DFT results

Crystal, Symmetry, Case, Method, Remark, Calculated E_g (direct) [eV], experiment
rhombohedral HgCaF2I2, R-3m, -, HSE06@PBE, -, 4.012, -
trigonal Ga3In9Se6TeS5, P31m, -, PBE0@PBE, -, 1.948, -
tetragonal ZrOS, P4/nmm, -2% uniaxial strain along [110], GGA-PBE, -, 0.729, -
tetragonal Sn4PbS2Te3, I4mm, -, HSEsol, -, 0.320, -
LaY2AlO6, P3m1, -, GGA-PBEsol, -, 3.290, -
trigonal TiSSe, P3m1, in the SnSSe lattice, LDA (VWN), doubtful: the gap is so narrow that the bands may be crossed or inverted, 0.156, -
cubic NiTiSi, F-43m, [111] axis strained uniaxially by +0.8%, GW (G0W0@PBE), -, 2.018, -
monoclinic ordered Ge0.5Sn2.5N4, Pm, under +4.5% shear between [001] and [010], HSE06@PBE, -, 1.161, -
SnSiC2, P63mc, +1.5% uniaxial strain along [11-20], PBE+D3, -, 2.755, -
rhombohedral ordered Mg0.5Cd0.5Sn0.5Ge0.5O3, R3, "+3% (0001) biaxial strain, out-of-plane dimension fixed", r²SCAN, -, 1.832, -
trigonal Bi3Te2Se, P3m1, "-4.5% [1-100] uniaxial strain, lateral dimensions fixed", HSE, doubtful: the gap is so narrow that the bands may be crossed or inverted, 0.392, -
GeSi2N4, Pm, -2% uniaxial strain along [010], GFN1-xTB (tight binding), -, 3.922, -
rhombohedral ordered Rb0.5Li0.5Ta0.5Nb0.5O3, R3, in the KLiTaNbO6 lattice, HSE06@PBE, -, 4.552, -
orthorhombic ordered In0.5Al0.5P0.5Sb0.5, Pmm2, -2% biaxial strain parallel to (001), GW (G0W0@PBE), -, 0.641, -
InAl3O6, Cm, +0.8% biaxial strain in the (010) plane, r²SCAN, -, 4.173, -
MgO, Fm-3m, -, GLLB-SC, -, 7.979, "band gap = 7.8 eV (rock-salt, approximate)"
cubic WO3, -, [110] axis strained uniaxially by -3%, GW (G0W0@PBE), -, 1.946, "unstrained WO3 (P21/c): smallest direct gap = 3.5 eV (direct optical gap, photoelectrochemical)"
zinc-blende InP, -, "+2% (001) biaxial strain, out-of-plane dimension fixed", PBEsol+SOC, doubtful: the gap is so narrow that the bands may be crossed or inverted, 0.062, unstrained InP (F-43m): band gap = 1.35 eV (300 K)
cubic SnTlF3, Pm-3m, -, GGA-PBE, -, 1.819, -
rhombohedral YLaO2F2, R3m, -, HSE, -, 6.185, -
monoclinic ordered Zn0.5Cd0.5Bi2O6, Pm, -, GGA-PBE, doubtful: the gap is so narrow that the bands may be crossed or inverted, 0.061, -
ferroelectric LiTaO3, R3c, -, HSE06@PBE, -, 5.676, smallest direct gap = 4.9 eV (298 K)
ideal beta-cristobalite GeO2, -, -, HSE, -, 4.811, "GeO2 (rutile, P42/mnm): band gap = 4.68 eV (10 K, optical absorption)"
rock-salt InN, Fm-3m, -, DFT-LDA, -, 1.240, InN (P63mc): band gap = 0.7 eV (photoluminescence)